DFT results

| Formula | Symmetry | System | Theory | Volume [Å3/atom] | lab value |
|---|---|---|---|---|---|
| CdInAlO4 | Imma | -1.2% biaxial strain in the (001) plane | DFT-PBE | 12.4 | - |
| hexagonal PtSn | - | uniaxially strained by -2% along [1$\bar{1}$00] | MACE-MPA-0 (machine-learned potential) | 20.8 | unstrained PtSn (P63/mmc): volume = 19.81 Å³/atom (diffraction) |